Computed values

At the DFT-PBE level, rock-salt RbCl ((001) in-plane biaxial strain of -3%) shows a V/N of 35.7 Å³/atom. As measured, unstrained RbCl (Fm-3m) has a volume of 35.63 Å³/atom (diffraction). At the DFT-PBE level, InPb (No. 166) shows an electronic DOS g(EF) of 0.467 states/eV per atom, a ⟨vF⟩ of 11.88 10⁵ m/s, a G_VRH of 8.02 GPa, a Hill Young's modulus EH of 22.46 GPa, a c11 of 51.25 GPa and a c12 of 31.35 GPa.